Calculated properties

[r2SCAN meta-GGA] SiGe3 [#160], biaxially strained by -1.5% in the (0001) plane (remark: without LO-TO splitting): highest zone-center phonon frequency = 413 cm-1
[r2SCAN meta-GGA] SrLaCo [#63] (remark: without LO-TO splitting): highest zone-center phonon frequency = 225 cm-1
[PET-OMAD-S+D3(BJ) (machine-learned potential)] W4S3Se5 [#156], biaxially strained by +2.4% in the (0001) plane (remark: without LO-TO splitting): highest zone-center phonon frequency = 406 cm-1
[DFT-LDA] cadmium metasilicate (CdSiO3) [#148] (remark: without LO-TO splitting): highest zone-center phonon frequency = 788 cm-1
[r2SCAN meta-GGA] scandium tantalate (ScTaO4) [#15] (remark: without LO-TO splitting): highest zone-center phonon frequency = 822 cm-1
[DFT (PBEsol)] BaAsH [#11] (remark: without LO-TO splitting): highest zone-center phonon frequency = 1873 cm-1
[DFT (PBEsol)] SnGeSi2O8 [#71] (remark: without LO-TO splitting): highest zone-center phonon frequency = 878 cm-1
[DFT (PBEsol)] Mg4Zn2S4TeSe [#8], +3% [001]/[010] shear strain (remark: without LO-TO splitting): highest zone-center phonon frequency = 350 cm-1
[r2SCAN meta-GGA] MoIr3 [#194], biaxially strained by +2.4% in the (11-20) plane (remark: without LO-TO splitting): highest zone-center phonon frequency = 205 cm-1
[r2SCAN meta-GGA] rhombohedral antimony [#166], +3% biaxial strain in (10-10), no Poisson relaxation (remark: without LO-TO splitting): highest zone-center phonon frequency = 158 cm-1; vs observed: unstrained Sb (rhombohedral beta-phase (grey arsenic type), R-3m): highest zone-centre phonon 149.2 cm⁻¹ (Raman spectroscopy)
[DFT (PBEsol)] CsKNa2Se2 [#99] (remark: doubtful: two programs disagree under PBEsol; without LO-TO splitting): highest zone-center phonon frequency = 208 cm-1
[r2SCAN meta-GGA] PbZn3Se2STe [#8] (remark: without LO-TO splitting): highest zone-center phonon frequency = 274 cm-1
[SevenNet-l3i5 (machine-learned potential)] NaMgZnBO3Br2 [R3] (remark: without LO-TO splitting): highest zone-center phonon frequency = 1222 cm-1
[r2SCAN meta-GGA] ScIrGa2 [#63], -1.5% [010] uniaxial strain (remark: without LO-TO splitting): highest zone-center phonon frequency = 238 cm-1
[DFT (PBEsol)] In2SnSTe2 [#156] (remark: without LO-TO splitting): highest zone-center phonon frequency = 161 cm-1
[PBEsol+U] CaZnOTe [#186] (remark: without LO-TO splitting): highest zone-center phonon frequency = 583 cm-1
[SevenNet-l3i5+D3(BJ) (machine-learned potential)] AgBiOSe [P4/nmm], +3% biaxial strain in the (110) plane, other dimensions held (remark: without LO-TO splitting): highest zone-center phonon frequency = 411 cm-1
[PET-OMAD-S (machine-learned potential)] IrPtCuGa [#216] (remark: without LO-TO splitting): highest zone-center phonon frequency = 206 cm-1
[DFT (PBEsol)] Sc2ZrIn [#123] (remark: without LO-TO splitting): highest zone-center phonon frequency = 213 cm-1
[r2SCAN meta-GGA] cobalt monosulfide (CoS) [#194], using the TaS cell parameters (remark: without LO-TO splitting): highest zone-center phonon frequency = 234 cm-1
[DFT (PBEsol)] PbCdSn2Se4 [P2/m], +0.8% biaxial strain in the (001) plane (remark: without LO-TO splitting): highest zone-center phonon frequency = 151 cm-1
[MACE-MPA-0 (machine-learned potential)] Ag3Cd2BiO6 [#12] (remark: without LO-TO splitting): highest zone-center phonon frequency = 521 cm-1
[r2SCAN meta-GGA] Ti3NiPd2Ge3 [Amm2], +4.5% uniaxial strain along [100] (remark: without LO-TO splitting): highest zone-center phonon frequency = 276 cm-1
[DFT (PBEsol)] NaLa2FeO6 [R-3] (remark: without LO-TO splitting): highest zone-center phonon frequency = 680 cm-1